r²SCAN+D3(BJ) predicts that Ca2PbI6 (#162) has an effective mass of electrons of 0.91 m_0.
r2SCAN meta-GGA gives Ta at the Zr position (Ta_Zr) in Zr2PdAl (#123) (1-in-16 replacement) a ΔE_sub of 0.68 eV.
HISS gives SrCo2Ga2(100) (#139) (t_film = 4.1 Å) an electronic density of states near the Fermi level (within about 0.2 eV) of 0.407 states/eV per atom and a highest spin moment of any atom of 1.996 Bohr magnetons.
HSE06 hybrid DFT predicts that Ni substituting for Pt in fluorite-type PtSn2 (Fm-3m) (1 in 8) has a ΔE_sub of 1.12 eV.
r2SCAN meta-GGA gives Cd at the Al position (Cd_Al) in full-Heusler Co2FeAl (1-in-8 replacement) an a of 5.694 Å, a mean dopant-site bond length (CN = 8) of 2.535 Å and a volumetric strain based on volume per atom of 1.874 %.
PET-MAD-S 1.6 (machine-learned potential) gives a neutral N interstitial in TaW (P-1) (32-atom cell, W-rich) a formation energy E_f of -2.01 eV.
vdW-DF-cx gives an ultrathin sheet of SnPt2Se6 an ionisation energy of 5.97 eV.
r²SCAN+D3(BJ) gives Ta5CdSe12 (#157) (far configuration) an electronic density of states near the Fermi level (within about 0.4 eV) of 0.465 states/eV per atom.
r2SCAN meta-GGA gives Sc2Ni6Si (#12) a cell volume per atom of 12.8 A^3/atom.
r²SCANh predicts that Al at the B position (Al_B) in MnB2TiO6 (#148) (doped with 25% aluminum) has a computed largest eigenvalue gap in the neighborhood of the Fermi level of 2.737 eV, a computed energy of the lowest unoccupied state relative to the highest occupied state of 2.737 eV, a total magnetization of the cell of 10 Bohr magnetons and a highest spin moment of any atom of 4.446 Bohr magnetons.
DFT (PBEsol) predicts that neutral B at an interstitial site (B_i) in Y5Pd4Ga (#123) (calculated in a cell of 40 atoms) has an electronic density of states near the Fermi level (within about 0.4 eV) of 0.611 states/eV per atom.
r2SCAN meta-GGA predicts that BaRh2P2 (I4/mmm) has an electronic density of states near the Fermi level (within about 0.4 eV) of 0.656 states/eV per atom.
r2SCAN meta-GGA predicts that B at the Si position (B_Si) (site 2 of 4) in WSi4C5 (#156) (1-in-16 replacement) has an a of 3.078 Å, a cell parameter along the c axis of 13.05 Å, a mean dopant-site bond length (CN = 4) of 1.778 Å and a volumetric strain based on volume per atom of -1.363 %.
SevenNet-0+D3(BJ) (machine-learned potential) gives SrCaO4 (#12) a formation energy per atom of -2.03 eV per atom.
DFT (PBEsol) gives a neutral missing Nb atom (v_Nb) in NbMoSi (#62) (24-site supercell, all Δμ = 0 relative to the elemental phases) a formation energy E_f of 3.04 eV.
rev-vdW-DF2 predicts that an ultrathin sheet of TaSnS4 (#12) (3L) (remark: doubtful) has an electron work function of 5.98 eV.
optPBE-vdW gives spinel GeCu2O4 (#141) (remark: not the ground state; doubtful: the moment doesn't fit the electron count, so bands are partly filled on this k-mesh) a highest spin moment of any atom of 0.581 Bohr magnetons. In experiments on it, the ordered moment is 0.89 μB (for Cu, 2 K, neutron powder diffraction).
EAM (force field) gives WPd4 (I4/m) an elastic stiffness coefficient c44 of 58.98 GPa, a νH of 0.397, an isotropic aggregate VP of 3.980 km/s, a transverse acoustic velocity vT in polycrystalline form of 1.647 km/s and a θD^el of 222.3 K.
HSE06 hybrid DFT predicts that Au at the Zn position (Au_Zn) in MgTl2ZnF6 (#225) (1-in-4 replacement) has a computed largest eigenvalue gap in the neighborhood of the Fermi level of 2.382 eV, a computed energy of the lowest unoccupied state relative to the highest occupied state of 2.141 eV, a total magnetization of the cell of 1 Bohr magnetons and a highest spin moment of any atom of 0.744 Bohr magnetons.
r²SCAN+D3(BJ) gives a neutral missing Ga atom (v_Ga) (site 2 of 5) in InGa5Se5S (#8) (calculated in a cell of 36 atoms) a computed largest eigenvalue gap in the neighborhood of the Fermi level of 1.151 eV and a computed energy of the lowest unoccupied state relative to the highest occupied state of 0.000 eV.
PBEsol+D3(BJ) predicts that a neutral N interstitial in InAl5N3P3 (P3m1) (48-atom cell) has an electronic density of states near the Fermi level (within about 0.4 eV) of 0.137 states/eV per atom.
DFT (PBEsol) gives In at the Al position (In_Al) (site 2 of 2) in VFe4Al3 (#123) (1-in-12 replacement) (remark: doubtful: the average over energy may be far from the value at the Fermi level itself, and can even change the other way) a spin polarization ratio near the Fermi energy of -41.43 %.
rev-vdW-DF2 predicts that VSnS2Se2 (#10) has a cell volume per atom of 21.6 A^3/atom.
r²SCAN+D3(BJ)-ATM predicts that a neutral O vacancy in Ba4Cu3O6Se (Im-3m) (28-atom cell, from the pure elements) has a formation energy E_f of 2.90 eV.
TASK gives 2H-tin disulfide an effective mass of electrons of 0.51 m_0.
HSE06 hybrid DFT predicts that neutral antisite As on the In sublattice (As_In) (next to 1 As and 3 P) in In2PAs (#29) (calculated in a cell of 32 atoms) has a computed largest eigenvalue gap in the neighborhood of the Fermi level of 0.743 eV and a computed energy of the lowest unoccupied state relative to the highest occupied state of 0.743 eV.
HSE06 hybrid DFT gives Sc2RuZn4 (#129) a computed E_gap of 0.00 eV.
HSE06 hybrid DFT predicts that CaHOAt (C2/m) has a computed minimum direct band gap of 3.625 eV.
HSEsol gives Li2BrI(110) (#122) (t_film = 4.3 Å) an E_vac − E_CBM of 1.82 eV.
HSE06 hybrid DFT gives Au3SnBi2 (#69) an electronic density of states near the Fermi level (within about 0.4 eV) of 0.384 states/eV per atom.
DFT (PBEsol) predicts that In3Ga4AlAs8 (#6) has a formation energy per atom of -0.25 eV per atom.
DFT (PBEsol) predicts that Mg2CuAs2O8(001) (#2) (t_film = 18.6 Å) has an ionisation energy of 6.87 eV.